First-principles data

tin dioxide in P4$_{2}$/nmc, at 2 GPa | DFT-PBE | volume per atom: 11.6 Å³/atom [measured: SnO2 (P42/mnm) at ambient pressure: volume = 11.97 Å³/atom (diffraction)]
sodium tin molybdenum oxide Na$_{2}$SnMoO$_{6}$ in R$\bar{3}$ | DFT-PBEsol | low-frequency dielectric constant: 43.4
CeOTe in P3m1, +1.6% biaxial strain in the (11-20) plane, other dimensions held | PET-OMat-S (machine-learned potential) | strain energy: 2.424 meV/atom | average in-plane stress (tensile positive): 0.854 GPa
tetragonal zirconia, -2.4% biaxial strain in the (001) plane | DFT-PBEsol | volume per atom: 10.7 Å³/atom [measured: unstrained ZrO2 (P42/nmc): volume = 11.13 Å³/atom (diffraction)]
bixbyite In2O3 in Ia-3 | DFT-PBE | formation energy per atom: -1.59 eV atom⁻¹ [measured: formation enthalpy = -925.8 kJ/mol (298 K, Kubaschewski thermochemical tables)]
Zn$_{7}$S$_{3}$Se$_{2}$Te$_{2}$ in Imm2 | DFT-PBE | calculated E$_{g}$^dir: 0.879 eV
Sr$_{2}$OTe in R$\bar{3}$m | DFT-PBE | calculated density: 4.986 g/cm3 | average nearest-neighbor distance ⟨d$_{NN}$⟩: 2.888 Å | lattice constant a: 4.152 Å | lattice parameter c: 21.34 Å | mean bond length between the Sr site and its 3 nearest neighbours: 2.777 Å
intermetallic Co$_{3}$Pt$_{2}$Ni$_{3}$ in Pm, +3% uniaxial strain along [010] | DFT-PBEsol | DOS near E$_{F}$ (about ±0.2 eV): 1.208 states/eV per atom | DOS spin polarization near E$_{F}$: -71.46 % | maximum spin magnetic moment on a single atom: 1.808 Bohr magnetons | strain energy: 9.829 meV/atom | uniaxial stress (tension positive): 8.044 GPa
gamma-triphosphorus pentanitride, -3.6% uniaxial strain along [001], other dimensions held | DFT-PBEsol (remark: without LO-TO splitting) | top zone-centre optical mode: 1163 cm-1
Sn$_{2}$Si$_{3}$C$_{4}$Ge in R3m, +1% biaxial strain in the (0001) plane, other dimensions held | DFT-PBEsol | average nearest-neighbor distance ⟨d$_{NN}$⟩: 2.002 Å | minimum first-shell distance around Ge: 2.271 Å | first-shell Ge bond distance (max.): 2.271 Å
tetragonal diiron arsenide in P4/nmm, +1.5% biaxial strain in the (001) plane, other dimensions held | DFT-PBE | average nearest-neighbor distance ⟨d$_{NN}$⟩: 2.426 Å | minimum first-shell distance around As: 2.407 Å | first-shell As bond distance (max.): 2.648 Å
lanthanum ferrite in Pnma, +2.25% biaxial strain in the (010) plane | DFT-PBEsol | net magnetic moment μ: 0.60 Bohr magnetons per atom [measured: unstrained LaFeO3 (orthorhombic perovskite, Pnma): saturation moment per atom = 0.0088 μB (single crystal, in a saturating field, weak ferromagnetic moment of canted antiferromagnet, bulk)]
SnGeSe$_{2}$ in Pmc2$_{1}$, +1.5% biaxial strain in the (001) plane | rev-vdW-DF2 | electron effective mass m*: 0.25 m₀
tetragonal AlPt$_{3}$ in P4/mbm | DFT-r2SCAN (remark: doubtful: it includes the strain energy of another functional's geometry) | formation energy per atom: -0.74 eV atom⁻¹ [measured: formation enthalpy = -280 kJ/mol, or -0.7255 eV/atom (quoted from the de Boer 1988 and Pretorius 1991 compilations)]
cadmium zinc selenide Cd$_{4}$ZnSe$_{5}$ in I$\bar{4}$m2, -0.8% uniaxial strain along [001] | Stillinger-Weber (force field) | strain energy: 0.350 meV/atom | uniaxial stress (tension positive): -0.521 GPa
intermetallic AuIn$_{3}$ in C2/m | DFT-r2SCAN (remark: doubtful: it includes the strain energy of another functional's geometry) | formation energy per atom: -0.11 eV atom⁻¹
Pt$_{2}$Sn$_{2}$S$_{7}$Se in P3m1 | PET-OMAD-S+D3(BJ) (machine-learned potential) (remark: doubtful: it relaxed to a cell whose proportions differ from the given one's by over 8%) | elastic constant C$_{44}$: 29.46 GPa | ν$_{H}$: 0.285
molybdenum dioxide in Fd$\bar{3}$m, on the lattice of MnO2 | DFT-HSE06 | calculated band-gap energy: 0.00 eV
Ni$_{3}$CoGeSi$_{3}$ in Pm, +1% biaxial strain in the (010) plane | GFN1-xTB (tight binding) (remark: doubtful: it relaxed to a cell whose proportions differ from the given one's by over 8%) | volume per atom: 13.3 Å³/atom
Ga3P2As in I-4m2 | DFT-r2SCAN | VRH shear modulus G: 51.27 GPa | Hill-averaged Young's modulus: 127.7 GPa | elastic constant C$_{11}$: 167.4 GPa | elastic constant C$_{12}$: 26.82 GPa | elastic constant C$_{13}$: 57.86 GPa
In5P4As in R3m | DFT-PBE | volume per atom: 27.1 Å³/atom
CsCl-type cesium auride | DFT-PBE | low-frequency dielectric constant: 10.3
zinc-blende GaAs in F-43m, +1% biaxial strain in the (110) plane | HSE06@PBE | calculated E$_{g}$^dir: 1.051 eV [measured: unstrained GaAs (F-43m): band gap = 1.5 eV (300 K)]
TiSiN$_{2}$O in Cc, -1.2% biaxial strain in the (010) plane | B3LYP | calculated band-gap energy: 4.18 eV